BaMg₆AgAu₃ (Amm2) / LDA / density of states within about 0.4 eV of the Fermi level: 0.491 states/eV per atom
AsP₅ (Cm), two-dimensional (2D) nanosheet, 3 monolayers / r2SCAN+rVV10 / mean electron mass: 0.20 electron masses
ScHfIrRh (F-43m) / r2SCAN+rVV10 / density of states within about 0.4 eV of the Fermi level: 0.593 states/eV per atom
YSc₂Rh₃ (P4/mmm), neutral Sc antisite on the Y site, simulation box of 24 atoms / r²SCAN / density of states within about 0.4 eV of the Fermi level: 0.414 states/eV per atom
TaW₂Mo₄ (I4mm), (110) facet, 6.7 Å thick / EAM (force field) / surface energy: 2.25 J/m²
Rh₄Ni₂In₂BC (I4/mmm) / r²SCAN / transverse speed of sound in a polycrystal: 2.576 km/s / elastic Debye temperature: 367.0 K
HfTaVC₂ (R3m) / GGA-PBEsol (remark: without LO-TO splitting) / top optical phonon: 670 cm⁻¹
Sc₂Zn₂Sn (P4/mbm), neutral Sn-site vacancy, 30-atom supercell, elemental reference states / r²SCAN / defect formation energy: 2.56 eV
Rb3GaF6 (P-1), Co substituting for Ga, 1 in 4 / WC / net spin moment of the cell: 4 μB / largest spin moment on one atom: 3.079 μB
Pb4SnZnTe6 (P1), neutral Te vacancy (next to 3 Pb, 2 Sn and 1 Zn), 36-atom cell / r²SCAN / calculated widest gap near the Fermi level: 0.274 eV / calculated gap between filled and empty levels: 0.000 eV
Y₃As₂Bi (P3̄m1), neutral Bi antisite on the As site, simulation box of 24 atoms / GGA-PBEsol / density of states within about 0.4 eV of the Fermi level: 0.226 states/eV per atom
Sc₆Te₅BrS₆ (C2/m), near configuration / LDA / density of states within about 0.4 eV of the Fermi level: 0.288 states/eV per atom
Ga₃Al₂N₅ (Imm2), substitutional Pb impurity at the Ga site (site 1 of 2), 1 out of 15 / r2SCAN+rVV10 / calculated widest gap near the Fermi level: 1.849 eV / calculated gap between filled and empty levels: 0.117 eV [experimental value: Al0.4Ga0.6N (alloy, wurtzite, P63mc): band gap 4.22 eV (film, 295 K, optical transmission)]
GeTe₂ (I4̄2d), (110) facet, 8.3 Å thick / HSE06 / calculated band gap: 0.51 eV [experimental value: GeTe2 (phase not stated): optical gap 0.7 eV (film, crystallised by annealing at 200 C, 100 nm thick, Tauc plot)]
BaSn₅Te₆ (C2/m) / sX-LDA / calculated smallest direct gap: 0.673 eV
Ta₆CoC₃S₆ (C2/m), neutral Ta-site vacancy (6-fold site), 32-atom supercell, elemental reference states / GGA-PBEsol / defect formation energy: 4.42 eV
Y₃GaO (Cmcm), substitutional Cd impurity at the Ga site, 1 out of 6 / HSE06 (remark: doubtful: it includes the strain energy of another functional's geometry) / substitution energy: 0.92 eV
Ca4SeTe3 (Cmmm), S substituting for Se, 1 in 4 / r2SCANh / calculated widest gap near the Fermi level: 2.426 eV / calculated gap between filled and empty levels: 2.426 eV
WMnNi₂ (I4/mmm), (100) facet, 5.3 Å thick / PBEsol+DMFT / largest lasting moment of a d shell in the paramagnet: 3.684 μB / largest instantaneous moment of a d shell: 3.811 μB
Ti₃Pd₃Ge₂Si (P6̄2m), (101̄0) facet, 17.0 Å thick / GGA-PBEsol / density of states within about 0.2 eV of the Fermi level: 0.779 states/eV per atom
Ta₃VPt₄ (Fmm2) / MS0 (remark: doubtful: it includes the strain energy of another functional's geometry) / energy of formation: -0.75 eV per atom
Zr3HfTi2GeSi2 (Amm2) / PET-MAD-S 1.6 (machine-learned potential) / shear modulus (Hill average): 66.40 GPa / Young's modulus (Hill average): 167.7 GPa / highest zone-centre vibration of the computed cell: 323.8 cm⁻¹ / energy of mixing from Zr3Ti3GeSi2 and Zr3Hf3GeSi2 in the P-62m structure: 3.206 meV/atom / Poisson's ratio (Hill average): 0.262 / longitudinal speed of sound in a polycrystal: 5.528 km/s
Pt₇ZnSi₂ (I4/mmm), (100) facet, 3.9 Å thick / r²SCAN / work function: 5.21 eV
InGa₂B₂P₅ (R3m) / mBEEF (remark: doubtful: it includes the strain energy of another functional's geometry) / energy of formation: -0.09 eV per atom
Pt₄NiCu₄, film with its surfaces parallel to the (001) planes, ~7 Å thick, indexed on the ordered crystal's axes, outermost Cu replaced by Li / GGA-PBEsol / density of states within about 0.2 eV of the Fermi level: 0.919 states/eV per atom
YIrO₄ (P2₁/c), substitutional N impurity at the O site (site 1 of 4), 1 out of 32 / GGA-PBEsol / substitution energy: 3.80 eV
Rh₂PtCuAl₈ (C222), substitutional Pd impurity at the Cu site, 1 out of 4 / LDA (remark: doubtful: it includes the strain energy of another functional's geometry) / substitution energy: -1.19 eV
Ga₂Te₅ (I4/m), substitutional Ta impurity at the Te site (3-fold site), 1 out of 20 / optB88-vdW (remark: doubtful: it includes the strain energy of another functional's geometry) / substitution energy: 3.24 eV
NiHfAs₂ (P4/nmm), (100) facet, 3.8 Å thick / r²SCAN / work function: 5.33 eV
chalcopyrite AgGaTe₂, substitutional Zr impurity at the Ag site, 1 out of 8 / r2SCAN+rVV10 (remark: doubtful: the moment doesn't fit the electron count, so bands are partly filled on this k-mesh) / net spin moment of the cell: 1.814 μB / largest spin moment on one atom: 0.918 μB
Pb₄SSeTe₂ (R3̄m), substitutional As impurity at the Se site, 1 out of 4 / GGA-PBEsol (remark: doubtful) / substitution energy: 1.46 eV
CaPt₂GaSi (P4/nmm), (100) facet, 6.2 Å thick / HSE06 (remark: doubtful: it includes the strain energy of another functional's geometry) / surface energy: 1.04 J/m²